Calculated properties

## LiLa2Al3 (space group P63/mmc, hexagonal)
r2SCAN meta-GGA results
density: 4.43 g/cm³
energy above competing phases: 13 meV/atom
cohesive energy: 3.78 eV/atom
states at Fermi level: 0.61 per eV per atom

## GeH2S3 (space group Cc)
r2SCAN meta-GGA results
net magnetic moment: 0.00 μB per atom

## Ag2CuMnO4 (space group C2/m, monoclinic)
r²SCAN+U results
formation energy: -1.03 eV per atom

## RbAsCl6 (space group R-3m, rhombohedral)
r²SCAN+rVV10 results
energy above competing phases: 33 meV/atom

## Mn2O3 (manganese(III) oxide) (space group C2/c, monoclinic), double counting: following, kelvin: 600
PBEsol+DMFT at 600 K, paramagnetic results
paramagnet's gap by DMFT: 1.4 eV
paramagnet's largest lasting local moment along one axis by DMFT: 3.9 μB
largest instantaneous local moment along one axis by DMFT: 3.97 μB
experimental value: Mn2O3 (ζ, perovskite, P-1): band gap = 0.45 eV (direct)

## NaMn3O6 (space group P1, triclinic)
r2SCAN meta-GGA results
density: 4.36 g/cm³
cohesive energy: 4.81 eV/atom

## TlAuTe (space group P63/mmc, hexagonal)
r²SCAN+rVV10 results
net magnetic moment: 0.00 μB per atom

## Pb2TeI2 (space group R-3m)
rev-vdW-DF2 results
volume: 39.4 Å³ per atom

## Si3B18As8Se (space group P321, trigonal)
r²SCAN+rVV10 results
formation energy: -0.13 eV per atom

## Sr2ScPaO6 (space group P21/c, monoclinic)
r2SCAN meta-GGA results
volume: 14.6 Å³ per atom

## BaGa2GeSe6 (BGGSe) (space group P1, triclinic)
r²SCANh results
computed least direct gap: 3.01 eV
density: 5.02 g/cm³
energy above competing phases: 8 meV/atom
experimental value: BaGa2GeSe6 (R3): band gap = 2.81 eV; BaGa2GeSe6 (trigonal, R3): density = 5.201 g/cm³ (X-ray density)

## NaTlSe2 (space group I-42d, tetragonal), nonmagnetic calculation
DFT (PBE) results
formation energy: -0.56 eV per atom

## elpasolite Cs2NaBiF6 (space group Fm-3m)
HSE06 hybrid DFT results
computed least direct gap: 6.68 eV

## CsBrCl2 (cesium dichlorobromide) (space group Pa-3, cubic)
r²SCAN+rVV10 results
density: 3.22 g/cm³
energy above competing phases: 34 meV/atom
cohesive energy: 2.53 eV/atom

## ordered Cs0.5Rb0.5SnI3 (space group Fm-3m, cubic)
r²SCAN+rVV10 results
volume: 46.5 Å³ per atom

## B2 TiRe
r2SCAN meta-GGA results
computed band gap: 0.00 eV

## Pd2AgSi (space group Cmcm)
r2SCAN meta-GGA results
volume: 15.2 Å³ per atom

## MgTi2SnO6 (space group R-3)
r2SCAN meta-GGA results
shear modulus: 29 GPa
Young's modulus: 71 GPa

## ε-titanium monoxide
DFT (PBE) results
density: 5.08 g/cm³
energy above competing phases: -79 meV/atom
cohesive energy: 6.76 eV/atom
states at Fermi level: 0.12 per eV per atom
experimental value: TiO (cubic, Fm-3m): cohesive energy = 6.42 eV per atom (atomization enthalpy at 298 K, thermochemical cycle); TiO (phase not stated): density = 5 g/cm³

## Cs2PdI2Br4 (space group I4/mmm, tetragonal), compare: structure
RPBE results
volume in RPBE: 46.55 Å³ per atom
formation energy in RPBE: -0.928 eV per atom
experimental value: volume = 36.38 Å³/atom (diffraction)

## H3BOF4 (space group R3, rhombohedral)
DFT (PBE) results
volume: 13.7 Å³ per atom
experimental value: H3BOF4 (P-1): volume = 9.84 Å³/atom (diffraction)

## ZrMoC2 (space group P63/mmc, hexagonal)
r2SCAN meta-GGA results
density: 7.68 g/cm³
energy above competing phases: -8 meV/atom
cohesive energy: 7.23 eV/atom
states at Fermi level: 0.03 per eV per atom

## gamma-manganese sulfide
r²SCAN+rVV10 fit to orders results
Curie-Weiss temperature by the fit to orders: -1285 K
experimental value: Curie-Weiss temperature = -938 K (γ)

## Rb3Lu2InO6 (space group Cm, monoclinic)
HSE06 hybrid DFT results
formation energy: -2.29 eV per atom

## TiRuP (space group P-62m, hexagonal)
r²SCAN+rVV10 results
density: 7.34 g/cm³
energy above competing phases: 12 meV/atom
cohesive energy: 6.16 eV/atom
states at Fermi level: 0.90 per eV per atom

## CsAgPdCl6 (space group F-43m, cubic)
HSEsol results
formation energy: -0.85 eV per atom

## MgNi4P2 (space group P42/mnm, tetragonal)
r2SCAN meta-GGA results
formation energy: -0.57 eV per atom

## GdPt5 (space group P6/mmm)
r2SCAN meta-GGA results
formation energy: -0.74 eV per atom

## tetragonal ruthenium sesquisilicide (space group P-4c2, tetragonal)
HSE06 hybrid DFT results
computed band gap: 0.87 eV
experimental value: band gap = 0.44 eV (tetragonal (high-temperature), high-temperature phase, from resistivity, resistivity vs temperature)

## MnPtO4 (space group Fdd2, orthorhombic)
r²SCAN+U results
largest atomic moment: 2.64 μB
magnetisation: 0.00 T
lead of parallel spins over the best other order: -1 meV per magnetic atom

## Mg2Ni20B7 (space group Fm-3m)
DFT (PBEsol) results
volume: 9.6 Å³ per atom

## Cs2BiGaBr6 (space group Fm-3m)
HSE06 hybrid DFT results
computed band gap: 1.19 eV